DFT results

At the optB88-vdW level, Li2CuAs (space group P63/mmc) shows a heat of formation of -0.53 eV per atom.
At the PBEsol level, Mg2Ni3N (space group R-3m) shows a bulk elastic modulus of 143 GPa.
According to PBEsol, α-Ga has a volume per atom of 19.0 A^3/atom. In the lab, it shows a volume of 19.59 Å³/atom (diffraction).
At the PET-OMAD-S (machine-learned potential) level, Ba4Te3Se (space group Pm-3m) shows a bulk elastic modulus of 32 GPa.
According to PET-OMAD-S (machine-learned potential), NbW3 (space group Fm-3m) has a heat of formation of -0.04 eV per atom.
At the r2SCAN level, WC-type MoP shows a (ρλ)_ab of 13.02 10⁻¹⁶ Ω m² and a ρ × λ parallel to the c axis of 9.297 10⁻¹⁶ Ω m².
According to PBEsol, AgSn3 (space group P-6m2) has a DOS within ~0.2 eV of E$_F$ of 0.454 states/eV per atom, an arithmetic mean of the Voigt and Reuss shear moduli of 9.20 GPa, a modulus of elasticity (Hill average) of 26.28 GPa, an elastic tensor component C$_{11}$ of 69.47 GPa, an elastic tensor component C$_{12}$ of 59.03 GPa and an elastic tensor component C$_{13}$ of 49.18 GPa.
At the HSE06 level, griceite (LiF) (P = 12 GPa) shows a calculated bandgap energy of 12.92 eV. Measurements on LiF (Fm-3m) at ambient pressure find a band gap of 13.7 eV (single crystal, optical absorption).